Calculated properties

Q: What does r²SCAN+D3(BJ)-ATM give for orthorhombic Ca2ThTeS3 (space group Amm2, orthorhombic)?
A: The ε(0) is 12.2.

Task: estimate the MACE-MPA-0 (machine-learned potential) result for tetragonal TiAu2 (space group I4/mmm, tetragonal) ((100) plane strained biaxially by +2.4%, remaining dimensions unchanged).
Answer: total energy per atom referenced to zero strain 22.02 meV atom⁻¹ and direction-averaged in-plane stress σip (positive for tension) 7.820 GPa

Q: What does HSE06 give for ScNiRh2B2 (space group Cccm)?
A: The calculated bandgap energy is 0.00 eV.

Q: What does PBEsol give for triclinic AgSO4 (silver(II) sulfate) (space group P-1, triclinic) ((010) plane strained biaxially by -1.5%)?
A: The density of states within about 0.4 eV of the Fermi energy is 0.316 states/eV per atom, the total energy per atom referenced to zero strain is 0.734 meV atom⁻¹ and the direction-averaged in-plane stress σip (positive for tension) is -0.565 GPa.

Task: estimate the PBEsol result for orthorhombic TiMn3Au8 (space group Immm, orthorhombic) (remark: doubtful: it relaxed to a cell whose proportions differ from the given one's by over 8%).
Answer: net magnetization 1.02 μB/atom

Task: estimate the PBEsol result for orthorhombic LaNi2BiC (space group Cmcm, orthorhombic).
Answer: V/N 17.5 Å^3/atom

Q: What does LDA give for tetragonal BAl2PAs2 (space group I-4m2, tetragonal)?
A: The heat of formation is -0.21 eV/atom.

Q: What does LDA give for monoclinic Zr2SnPtSe4Te4 (space group Cm, monoclinic) (remark: doubtful: it includes the strain energy of another functional's geometry)?
A: The heat of formation is -0.66 eV/atom.

Task: estimate the SCAN result for tetragonal La2ScCu (space group P4mm, tetragonal) (in the La2ScAg lattice).
Answer: density of states within about 0.2 eV of the Fermi energy 1.297 states/eV per atom and average electron speed at the Fermi level 2.585 10⁵ m/s

Task: estimate the r2SCAN result for trigonal Al6As5Sb (space group P3m1, trigonal) ((0001) plane strained biaxially by +3%).
Answer: unit cell dimension a 4.194 Å, c lattice constant 19.71 Å, density 3.641 g/cm³, average nearest-neighbor distance ⟨dNN⟩ 2.481 Å, shortest bond length from Al to its first coordination sphere 2.462 Å and maximum first-shell Al–neighbour separation r_max 2.664 Å

Task: estimate the PBEsol result for trigonal Hf6CNO (space group P312, trigonal) (-4.5% [1-100] uniaxial strain, lateral dimensions fixed) (remark: without LO-TO splitting).
Answer: highest optical phonon frequency at Γ 657 cm^-1

In the lab, unstrained ZrS2 (C6, P-3m1) shows a band gap of 1.68 eV (indirect).
Q: What does HSE06+D3 give for hexagonal ZrS2 (zirconium disulfide) (space group P63mc, hexagonal) (+3.6% [0001] uniaxial strain, lateral dimensions fixed)?
A: The calculated bandgap energy is 1.98 eV.

Q: What does HSE06 give for Ga2AlP3 (space group P3m1)?
A: The V/N is 20.5 Å^3/atom.

Q: What does DD-RSH-CAM give for RhAsSe (space group P213) (on the lattice of RhAsTe)?
A: The calculated minimum vertical band gap is 1.437 eV.

Q: What does HSE06 give for LaCuO3 (space group R-3c) (-1.5% biaxial strain in the (10-10) plane, other dimensions held)?
A: The density of states within about 0.2 eV of the Fermi energy is 0.102 states/eV per atom, the total energy per atom referenced to zero strain is -7.076 meV atom⁻¹ and the direction-averaged in-plane stress σip (positive for tension) is -8.504 GPa.

Q: What does rev-vdW-DF2 give for orthorhombic ZrNb2Mo (space group Cmmm, orthorhombic)?
A: The density of states within about 0.4 eV of the Fermi energy is 1.122 states/eV per atom.

Q: What does PET-OMat-S (machine-learned potential) give for rhombohedral InGa5AlAs7 (space group R3m, rhombohedral)?
A: The elastic constant C44 is 31.29 GPa, the Voigt-Reuss-Hill Poisson ratio ν_VRH is 0.248, the theoretical Vickers hardness (Hv, empirical model) is 5.283 GPa, the speed of sound (longitudinal, polycrystalline) is 4.618 km/s, the S-wave velocity of the polycrystalline material is 2.673 km/s and the elastic-constant Debye temperature TD is 303.8 K.

Q: What does r²SCAN+D3(BJ)-ATM give for tetragonal Sr2GeO4 (strontium orthogermanate) (space group I4/mmm, tetragonal) ((001) plane strained biaxially by +2%)?
A: The minimum optical phonon frequency ω_min at the Γ point (imaginary modes negative) is 125.4 cm^-1, the relative permittivity εr (electronic contribution, averaged over directions) is 3.751, the n_avg (long-wavelength limit, mean over directions) is 1.937 and the double refraction (ne − no) is -0.011.

Task: estimate the PBEsol result for hexagonal HfZnNiAl (space group P63mc, hexagonal) (remark: without LO-TO splitting).
Answer: highest optical phonon frequency at Γ 340 cm^-1

When Mg3NSb (Pm-3m) is measured, the smallest direct gap is 1.3 eV (film, 295 K, optical absorption onset).
Q: What does GW (G0W0 from PBE) give for cubic antiperovskite Mg3NSb (6 GPa)?
A: The calculated bandgap energy is 1.38 eV.

Q: What does PBEsol give for trigonal Sc4Al2CN (space group P-3m1, trigonal)?
A: The V/N is 16.5 Å^3/atom.

Experimentally, CaO (Fm-3m) at ambient pressure has an electronic permittivity of 3.28 (square of refractive index, labelled sodium D line). Experimentally, CaO (cubic, Fm-3m) at ambient pressure has a refractive index of 1.8396 (single crystal, at 589 nm, 298 K).
Q: What does r²SCAN+D4 give for rock-salt CaO (space group Fm-3m) (at 12 GPa)?
A: The relative permittivity εr (electronic contribution, averaged over directions) is 3.577, the n_avg (long-wavelength limit, mean over directions) is 1.891 and the double refraction (ne − no) is 0.000.

Task: estimate the PBEsol result for rhombohedral BaLaTe2 (space group R-3m, rhombohedral) ((0001) plane strained biaxially by +1%).
Answer: minimum optical phonon frequency ω_min at the Γ point (imaginary modes negative) 86.09 cm^-1

Q: What does PBEsol give for orthorhombic ordered HgSe0.2Te0.8 (space group Imm2, orthorhombic) (remark: without LO-TO splitting)?
A: The highest optical phonon frequency at Γ is 160 cm^-1.

Q: What does r²SCAN+D3(BJ)-ATM give for rhombohedral ordered InP0.2As0.6Sb0.2 (space group R3m, rhombohedral)?
A: The V/N is 28.9 Å^3/atom.

Task: estimate the PBEsol result for monoclinic LuAlO3 (LuAP) (space group P21/m, monoclinic) (remark: without LO-TO splitting).
Answer: highest optical phonon frequency at Γ 782 cm^-1

Task: estimate the rev-vdW-DF2 result for rhombohedral LuZrPSe (space group R3m, rhombohedral) (in the ScZrPSe lattice).
Answer: calculated bandgap energy 0.00 eV

Q: What does HSE06+D3(BJ) give for monoclinic C2H3CuClN (space group P21/m, monoclinic)?
A: The V/N is 12.7 Å^3/atom.

Q: What does LAK give for Pt3Al (space group I4/mcm)?
A: The density of states within about 0.4 eV of the Fermi energy is 0.522 states/eV per atom.

Task: estimate the r2SCAN result for Ga6PAs4Sb (space group P3m1).
Answer: minimum optical phonon frequency ω_min at the Γ point (imaginary modes negative) 36.37 cm^-1

Q: What does revTPSS give for CuSb2 (space group Pnnm)?
A: The density of states within about 0.2 eV of the Fermi energy is 0.458 states/eV per atom.

Task: estimate the ωB97X result for monoclinic Li2TeIBr5 (space group Cm, monoclinic).
Answer: calculated bandgap energy 6.67 eV